DFT results

Within LDA, Co$_{3}$Ge [Pm$\bar{3}$m, No. 221] is found to have a density of states within about 0.2 eV of the Fermi level of 1.539 states/eV per atom, a mean Fermi velocity of 1.803 10⁵ m/s, a spin polarisation near the Fermi level of -34.74 % and a largest spin moment on one atom of 0.378 μB.
Zn$_{2}$Pb$_{2}$Se$_{3}$Te [R3m, No. 160] was studied in PBEsol (remark: without LO-TO splitting), where its highest zone-center phonon frequency equals 203 cm⁻¹.
PtF$_{4}$ [Fdd2, No. 43] was studied in r²SCAN, where its static dielectric constant equals 4.5.
PdRuSc$_{2}$ [Fm$\bar{3}$m, No. 225] was studied in HSE06, where its theoretical band gap equals 0.00 eV.
Within GFN1-xTB (tight binding), Ge2Si [I-4m2] (+4.5% shear strain between [001] and [110]) (remark: doubtful: the gap is so narrow that the bands may be crossed or inverted) is found to have a theoretical band gap of 0.04 eV.
Within r²SCAN, Hg$_{2}$CdS$_{2}$Se [C2, No. 5] is found to have a formation energy of -0.42 eV per atom.
When unstrained CaSiO3 (P-1) is measured, the volume is 13.26 Å³/atom (diffraction). cubic CaSiO3 perovskite [Pm-3m] (+4.5% biaxial strain in the (110) plane) was studied in CHGNet 0.3.0+D3(BJ) (machine-learned potential), where its volume equals 9.8 Å³ per atom.
Within r²SCAN, BiNa$_{2}$CsBr$_{6}$ [R3, No. 146] ((0001) in-plane biaxial strain of -1.2%) is found to have a strain normal to the (0001) plane of 1.121 %.
AlB3N3As [Cm] was studied in AM05, where its density of states within about 0.2 eV of the Fermi level equals 0.127 states/eV per atom.
Within PBEsol, AlZnHf$_{4}$O$_{2}$ [P$\bar{6}$m2, No. 187] (remark: doubtful: it relaxed to a cell whose proportions differ from the given one's by over 8%) is found to have a density of states within about 0.2 eV of the Fermi level of 0.727 states/eV per atom, a shear modulus (Hill average) of 56.82 GPa, a Young's modulus (Hill average) of 151.4 GPa, an elastic constant C11 of 226.0 GPa, an elastic constant C12 of 77.20 GPa and an elastic constant C13 of 137.1 GPa.
Within r²SCAN, Pt3In [I4/mmm] (remark: without LO-TO splitting) is found to have a highest zone-center phonon frequency of 180 cm⁻¹.
Ga$_{3}$Tl$_{3}$S$_{3}$Te$_{2}$Se [P31m, No. 157] was studied in SevenNet-0+D3(BJ) (machine-learned potential), where its volume equals 26.8 Å³ per atom.